Simulation summary

TiTa3 (R3m) by DFT (r2SCAN) => atomic volume 18 Å3/atom
Al3Zr10N16 (R-3m) by DFT (r2SCAN) => formation energy from the elements -1.6 eV per atom
(105)-oriented Na4Pd2O surface (I4/mmm) by DFT (r2SCAN) => work function 2.5 eV
B3 MgSe, temperature: 300 by Boltzmann equation in PET-MAD, on a structure that the potential relaxed and DFT didn't => mean LTC at 300 K (phonon Boltzmann equation, machine-learned force field) 24.83 W/m·K, lattice thermal conductivity along the most conductive direction at 300 K from the Boltzmann transport equation with a machine-learned potential 24.83 W/m·K, lowest directional lattice thermal conductivity at 300 K from the Boltzmann transport equation with a machine-learning interatomic potential 24.83 W/m·K, κ_L,max/κ_L,min at 300 K (MLIP, BTE) 1.00, mean phonon thermal conductivity κ_ph at 300 K for isotopically pure material (Boltzmann transport, machine-learned force field) 27.67 W/m·K, mean relative phonon linewidth at 300 K (BTE, machine-learning potential) 0.68 %
spinel MgRh2O4, temperature: 300 by DFT (r2SCAN) => largest eigenvalue of κ_lat (r2SCAN, phonon BTE, T = 300 K) 55.92 W/m·K, r2SCAN-BTE orientationally averaged lattice thermal conductivity at 300 K in the isotopically pure limit 56.21 W/m·K, 4-phonon to total scattering rate ratio for heat-carrying modes (phonon BTE, r2SCAN, 300 K) 2.7 %, phonon mean free path at 50% cumulative lattice thermal conductivity at 300 K (BTE, r2SCAN) 205.7 nm, BTE-calculated LTC along the a axis at 300 K using r2SCAN 55.92 W/m·K, lattice contribution to the thermal conductivity along b at 300 K (Boltzmann transport, r2SCAN meta-GGA) 55.92 W/m·K
LaAlN2 (Pna21) by DFT (r2SCAN) => atomic volume 15 Å3/atom
Hf3Ni3Sb4 (I-43d), temperature: 300, bands: hse06, carriers: electrons, doping: 19 by r2SCAN's bands fitted to HSE06's (with spin-orbit coupling) => bandgap of the input band structure (HSE06 with SOC) 0.70 eV
RuPtAl2 (P21) by DFT (r2SCAN) => ρ_calc 10.27 g/cm^3, formation energy ΔE_cp relative to the most competing phases 189 meV per atom, atomization energy per atom 5.61 eV per atom, N(E_F) 0.23 per eV per atom
CaIn2N2 (R-3m) by r2SCAN+rVV10 => ρ_calc 6.13 g/cm^3, atomization energy per atom 4.05 eV per atom
Ca3Bi2Te6 (R-3m) by AMSET without the carriers' screening of phonons (r2SCAN's bands fitted to HSE06's, with spin-orbit coupling) => AMSET hole drift mobility at T = 600 K 14 cm² V⁻¹ s⁻¹, p-type Seebeck coefficient S (10¹⁹ cm⁻³, 600 K, AMSET) 224 μV/K, hole drift mobility along the second-best axis at T = 600 K from AMSET 20 cm² V⁻¹ s⁻¹, polar optical phonon scattering rate of holes in the pure crystal at 600 K 220.7 per ps, POP share of the total hole scattering rate at 600 K (pure crystal) 91 %, σ (p = 10¹⁹ cm⁻³, 600 K, AMSET) 20 S/cm
YSi3O (P-3m1), temperature: 300 by Boltzmann equation in PET-MAD, on a structure that the potential relaxed and DFT didn't => proportion of lattice thermal conductivity due to interband phonon tunnelling at 300 K (Boltzmann transport, machine-learned interatomic potential) 0.76 %, 4ph share of the total scattering rate of heat-carrying phonons at 300 K (phonon BTE with an ML potential) 4.3 %, phonon mean free path at 50% cumulative lattice thermal conductivity at 300 K (BTE, machine-learning potential) 43.8 nm, MLIP lattice thermal conductivity in the a direction at 300 K from the phonon BTE 25.92 W/m·K, κ_lat along the b axis at 300 K from the phonon Boltzmann equation with a machine-learned potential 25.92 W/m·K, c-axis κ_lat at 300 K from Boltzmann transport with a machine-learned force field 8.42 W/m·K
YMgGa (P63/mmc) by DFT (r2SCAN) => atomic volume 23 Å3/atom [expt.: YMgGa (P-62m): volume 22.47 Å³/atom (293 K, diffraction)]
Mg2BeTeSe2 (P3m1) by r2SCAN+rVV10 => ρ_calc 3.81 g/cm^3, formation energy ΔE_cp relative to the most competing phases 45 meV per atom, atomization energy per atom 3.67 eV per atom
(311)-oriented Zr4Pd2N surface (Fd-3m) by DFT (r2SCAN) => specific surface energy 2.1 J/m2
Mg11NiO12 (P4/mmm), temperature: 300, grain: 20 by Boltzmann equation in PET-OMat, on a structure that the potential relaxed and DFT didn't => mean LTC at 300 K (phonon Boltzmann equation, machine-learned force field) 25.06 W/m·K, mean phonon thermal conductivity κ_ph at 300 K for isotopically pure material (Boltzmann transport, machine-learned force field) 26.66 W/m·K, mean relative phonon linewidth at 300 K (BTE, machine-learning potential) 1.05 %, 4ph share of the total scattering rate of heat-carrying phonons at 300 K (phonon BTE with an ML potential) 8.8 %, phonon mean free path at 50% cumulative lattice thermal conductivity at 300 K (BTE, machine-learning potential) 26.4 nm, average lattice thermal conductivity at 300 K for a grain size of 20 nm (BTE, machine-learning potential) 10.59 W/m·K
Ti5WO13 (P-1) by hybrid DFT (HSE06) => net magnetic moment μ 0.0 μ_B/atom
Al3CrZr24N32 (P-3m1) by DFT (r2SCAN) => formation energy from the elements -1.7 eV per atom
HfSnC6 (P63mc) by DFT (r2SCAN) => ρ_calc 4.12 g/cm^3, formation energy ΔE_cp relative to the most competing phases 1083 meV per atom, atomization energy per atom 6.10 eV per atom
Ba2Ta5Nb10O32 (P1) by DFT (r2SCAN) => net magnetic moment μ 0.0 μ_B/atom
CsCl-type VRu by DFT (r2SCAN) => compression modulus 250 GPa
ordered OsGe0.75Si0.25 (R3) by DFT (r2SCAN) => formation energy from the elements 0.0 eV per atom
Y5Ir3 (P4/ncc) by DFT (r2SCAN) => Fermi velocity 1.80 10⁵ m/s
ordered ZnSb1.5As0.5 (P41), temperature: 900, bands: hse06, carriers: electrons, doping: 19 by phonons at Γ and the response to a field (r2SCAN) => ε_static as supplied to AMSET 13.5, effective polar-mode energy E_po 20 meV
GeSi2As3 (Cmc21), carriers: holes by HSE06 with spin-orbit coupling where it matters, at 300 K => HSE06 density-of-states hole mass m_dh 0.36 m_e